Computed values

Sc4Fe7P2 [Pbam, #55] by DFT (PBE) => highest spin magnetic moment among all atomic sites 2.160 μ_B
K2CdTiO4 [I-4, #82], +3.38% shear strain between [001] and [110] by vdW-DF-C09 (remark: doubtful) => hole effective mass (harmonic mean over directions) 5.046 m_0
Rb3CoH6 [Fm-3m, #225], -1.2% biaxial strain in the (111) plane by SevenNet-l3i5 (machine-learned potential) => volume per atom 16.2 Å³ per atom
Bi2LaAlO6 [R3, #146] by r2SCAN+rVV10 (remark: doubtful: it includes the strain energy of another functional's geometry) => E_f -2.36 eV per atom
MgScPdNi [F-43m, #216] by DFT (r2SCAN) => elastic modulus C44 50.47 GPa, ν (Hill average) 0.357, vL (polycrystal) 5.041 km s⁻¹, polycrystalline shear wave velocity 2.377 km s⁻¹, ΘD (elastic) 317.0 K
In2O3 [C2/m], on the lattice of Gd2O3 by DFT (PBEsol) (remark: doubtful: the gap is so narrow that the bands may be crossed or inverted) => calculated lowest direct band-gap energy E_dir 0.029 eV [measured: unstrained In2O3 (Ia-3): optical gap = 3.7 eV]
NaHCl2 [Pnnm, #58] by GW (G0W0 from PBEsol) => calculated lowest direct band-gap energy E_dir 8.289 eV
TaP (tantalum phosphide) [I41md, #109], +1.6% uniaxial strain along [110], other dimensions held by PET-OMAD-S (machine-learned potential) => E(ε) − E(0) 5.402 meV atom⁻¹, longitudinal stress in uniaxial tension (+) or compression (−) 6.743 GPa
TiAg4Cu5 [P3m1, #156] by DFT (r2SCAN) => mean density of states in a window of roughly ±0.2 eV centred on EF 0.405 states/eV per atom
Ca2TeF2 [P-3m1, #164], -1.5% biaxial strain in the (11-20) plane, other dimensions held by hybrid DFT (HSE06) => calculated lowest direct band-gap energy E_dir 2.467 eV, E(ε) − E(0) 4.010 meV atom⁻¹, average of the two in-plane principal stresses (tension taken as positive) -2.107 GPa
Mg2LuSbO6 [C2/m, #12] by AM05 => calculated electronic band gap 2.40 eV
X2-Sc2SiO5 [C2/c] by GW (G0W0 from r2SCAN) => calculated lowest direct band-gap energy E_dir 7.226 eV
β-As2Te3 [R-3m], +2.25% biaxial strain in the (0001) plane by rev-vdW-DF2 => volume per atom 28.6 Å³ per atom [measured: unstrained As2Te3 (C2/m): volume = 28.35 Å³/atom (300 K, diffraction)]
Rb2CaBr4 [I4/mmm, #139] by LAK => E_f -2.26 eV per atom
Ga3AlNP3 [Pmm2] by PET-OMat-S (machine-learned potential) => min. optical phonon freq. at Γ (imag. as negative) 84.66 cm^-1
MgHg3S2Se2 [R3m] by DFT (r2SCAN) => polycrystalline shear modulus in the Voigt-Reuss-Hill approximation 15.10 GPa, Hill-averaged Young's modulus 41.42 GPa, elastic modulus C11 78.33 GPa, elastic modulus C12 42.68 GPa, elastic modulus C13 38.69 GPa, elastic modulus C33 86.00 GPa